{"formula": "As4LaY3", "sg": "#65", "xc": "PET-OMat-S (machine-learned potential)", "remark": "without LO-TO splitting", "highest phonon wavenumber at q = 0 (without LO–TO splitting) [cm-1]": 191}
{"formula": "B4GaMg", "sg": "#71", "xc": "DFT (r2SCAN)", "electronic DOS in a window of about ±0.2 eV centered on the Fermi energy [states/eV per atom]": 0.163}
{"formula": "AgCdCuSiTe4", "sg": "#82", "xc": "PET-OMat-S (machine-learned potential)", "second-order elastic constant C44 [GPa]": 23.60, "νH": 0.327, "speed of sound (longitudinal, polycrystalline) [km s⁻¹]": 3.398, "speed of sound (shear waves, polycrystal) [km s⁻¹]": 1.724, "elastic Debye temperature θD [K]": 184.2}
{"formula": "HgO6Ta2", "sg": "#136", "xc": "MACE-MPA-0 (machine-learned potential)", "second-order elastic constant C44 [GPa]": 45.02, "νH": 0.336, "speed of sound (longitudinal, polycrystalline) [km s⁻¹]": 5.368, "speed of sound (shear waves, polycrystal) [km s⁻¹]": 2.667, "elastic Debye temperature θD [K]": 377.2}
{"formula": "AlW8", "sg": "#139", "xc": "vdW-DF-C09", "electronic DOS in a window of about ±0.2 eV centered on the Fermi energy [states/eV per atom]": 0.520}
{"formula": "Ni5CuSb2", "sg": "R3m", "case": "R3m order with 75% unlike pairs", "xc": "DFT (r2SCAN)", "density [g/cc]": 9.483, "average nearest-neighbour interatomic distance [Å]": 2.483, "unit-cell edge length a [Å]": 4.129, "c [Å]": 42.73}
{"formula": "TaS2", "sg": "R-3m", "case": "-1% uniaxial strain along [11-20]", "xc": "r²SCAN+D3(BJ)", "volume per atom [Å^3/atom]": 19.6, "experimental value": "unstrained TaS2 (Fmm2): volume = 35.06 Å³/atom (diffraction)"}
{"formula": "HgSnBi2", "sg": "P42/mmc", "xc": "DFT (r2SCAN)", "electronic DOS in a window of about ±0.4 eV centered on the Fermi energy [states/eV per atom]": 0.523}
{"formula": "Be4MgSSe4", "sg": "#160", "case": "under biaxial strain of +3% in the (10-10) plane", "xc": "PET-OMAD-S (machine-learned potential)", "volume per atom [Å^3/atom]": 18.7}
{"formula": "Au5Bi2Ga2Pd", "sg": "#156", "xc": "PET-OMat-S (machine-learned potential)", "remark": "doubtful: it relaxed to a cell whose proportions differ from the given one's by over 8%", "Hill-averaged shear modulus GH [GPa]": 6.61, "aggregate Young's modulus Y (VRH) [GPa]": 19.18, "second-order elastic constant C11 [GPa]": 92.85, "second-order elastic constant C12 [GPa]": 76.48, "second-order elastic constant C13 [GPa]": 52.96, "second-order elastic constant C33 [GPa]": 62.72}
{"formula": "PdSc2Zr", "sg": "#123", "case": "under biaxial strain of +1% in the (001) plane", "xc": "DFT-PBEsol", "mean magnitude of the group velocity on the Fermi surface [10⁵ m/s]": 3.073, "E_strain [meV/atom]": 1.745, "half-trace of the in-plane stress tensor (compression negative) [GPa]": 1.317}
{"formula": "FeH4Na2", "sg": "#139", "xc": "DFT-PBEsol", "density [g/cc]": 2.694, "average nearest-neighbour interatomic distance [Å]": 1.857, "unit-cell edge length a [Å]": 3.409, "c [Å]": 11.23, "mean distance between the iron site and the 6 closest atoms [Å]": 1.680}